DFT results

trigonal PbAlIn₂Sr₂ (P3m1) (+2.4% [11̄00] uniaxial strain) was studied in PBE, where its volume equals 30.8 Å³/atom.
Ga3InO6 (Cm) was studied in GFN1-xTB (tight binding), where its volume equals 11.9 Å³/atom.
Within PBE, orthorhombic TaLaN₂F₂ (Cmc2₁) is found to have a volume of 15.0 Å³/atom.
trigonal Ga₂PAs (P3m1) was studied in PET-OMat-S (machine-learned potential), where its volume equals 22.3 Å³/atom.
rhombohedral Al₂PSb (R3m) (P = 2 GPa) was studied in PBEsol, where its volume equals 23.9 Å³/atom.
Within PET-OMat-S+D3(BJ) (machine-learned potential), trigonal Li₂ZrN₂ (lithium zirconium nitride) (P3̄m1) (+3% [112̄0] uniaxial strain) is found to have a volume of 10.0 Å³/atom.
Within MACE-MPA-0 (machine-learned potential), monoclinic Al₈As₇Sb (Pm) is found to have a volume of 24.1 Å³/atom.
Within PBE+D3(BJ), trigonal GaIn₃Te₂Se₂ (P3m1) ((0001) biaxial strain, ε = +1%) is found to have a volume of 31.5 Å³/atom.
NaLiCu2Se2 (Immm) (-2% biaxial strain in the (001) plane) was studied in PET-OMat-S+D3(BJ) (machine-learned potential), where its volume equals 23.0 Å³/atom.
Within PET-OMat-S (machine-learned potential), La2TiVO6 (Fm-3m) is found to have a volume of 12.5 Å³/atom.
Within PBEsol, orthorhombic W₅Ti₂ (Fmmm) (+2% [100] uniaxial strain) is found to have a volume of 15.8 Å³/atom.
Within r²SCAN, tetragonal NbH (niobium monohydride) (I4/mmm) is found to have a volume of 10.1 Å³/atom.
HfMo2TiO8 (Pm) (at 8 GPa) was studied in r²SCAN, where its volume equals 11.0 Å³/atom.
orthorhombic Ni₄PtFeMn₂ (Pmm2) ((010) biaxial strain, ε = -1.5%) was studied in MACE-MPA-0 (machine-learned potential), where its volume equals 12.1 Å³/atom.
hexagonal MoWP₂Cl₂ (P6̄m2) (P = 3 GPa) was studied in PBE+D3(BJ), where its volume equals 16.1 Å³/atom.
Within PBEsol, orthorhombic InBPAs (Pmm2) is found to have a volume of 18.7 Å³/atom.
Al2InGaS6 (R3) (at 6 GPa) was studied in r2SCAN+rVV10, where its volume equals 17.5 Å³/atom.
Within PBEsol, monoclinic AlIn₂YN₄ (Pm) is found to have a volume of 14.6 Å³/atom.
Within PET-MAD-S 1.6 (machine-learned potential), Ti4Co7Ge6 (Im-3m) (+1% uniaxial strain along [111]) is found to have a volume of 12.9 Å³/atom.
rhombohedral Sn₂ZrAg₂Sr (R3m) ((0001) biaxial strain, ε = +0.8%) was studied in MACE-MPA-0 (machine-learned potential), where its volume equals 26.2 Å³/atom.
Within MACE-MPA-0+D3(BJ) (machine-learned potential), HfTiO4 (Pmc21) (remark: doubtful) is found to have a volume of 18.9 Å³/atom.
Within Vashishta (force field), 8H-carborundum (P63mc configuration 1 prior to optimization) is found to have a volume of 10.3 Å³/atom. Experiment gives it a volume of 10.34 Å³/atom (8-layer polytype, diffraction).
orthorhombic WHfO₅ (Pmn2₁) (P = 2.5 GPa) was studied in PBE, where its volume equals 14.3 Å³/atom.
PdNi3Ge2Si2 (Pm) (+2.4% biaxial strain in the (100) plane) was studied in PBEsol, where its volume equals 13.6 Å³/atom.